According to r²SCAN0, Sr6CSeCl6 (P4/mmm) (fixed Sr6CTeCl6 cell) has a computed energy band gap of 0.96 eV.
According to mTASK, Nb4Al3 (I4/mmm) (-1.5% biaxial strain in the (001) plane) has a computed energy band gap of 0.00 eV.
According to LDA, CaMoO4 (P4/nbm) has a computed energy band gap of 2.85 eV. In the lab, CaMoO4 (I41/a) shows a band gap of 4.76 eV (single crystal, optical absorption edge).
According to MN12-SX, Ba2Ca2Zn2AsPBi2 (Cm) has a computed energy band gap of 0.85 eV.
At the RS-DDH level, NaCdI3 (R-3) ((0001) plane strained biaxially by -2%) shows a computed energy band gap of 3.77 eV.
At the PBEsol+DMFT level, FeNi7 (P-6m2) shows a computed energy band gap of 0.00 eV.
At the HSE level, ordered Zn0.375Hg0.625S (Pm) shows a computed energy band gap of 1.21 eV.
According to RS-DDH, C2N2S (Pbca) ((100) plane strained biaxially by +3%) has a computed energy band gap of 6.77 eV.
At the DD-r²SCANH level, CaInI3 (Cmcm) shows a computed energy band gap of 4.19 eV.
At the GGA-PBEsol level, AgCu2GaTe4 (I-42m) ((001) plane strained biaxially by -1%) shows a computed energy band gap of 0.00 eV.
According to r²SCAN-L, Hf3S4SeTe (P3m1) has a computed energy band gap of 0.00 eV.
According to r²SCANh, Mg2Cd5Te7 (R3m) has a computed energy band gap of 2.01 eV.
According to HSE, TaO2 (I41/a) ([110]–[001] shear strain: +1.5%) has a computed energy band gap of 1.32 eV. In experiments on TaO2 (P42/mnm), the band gap is 0.3 eV (film, spectroscopic ellipsometry).
According to GW (G0W0@r²SCAN), CdHg3Mg4S2Se6 (Cm) (+2% uniaxial strain along [010], other dimensions held) has a computed energy band gap of 1.02 eV.
At the r²SCAN level, MoPt7 (I4/mmm) shows a computed energy band gap of 0.00 eV.
According to HSE, ilmenite-type ZnTiO3 (R-3) (uniaxial [0001] strain of -0.5%) has a computed energy band gap of 4.84 eV. Experimentally, unstrained ZnTiO3 (R-3) has a band gap of 3.06 eV.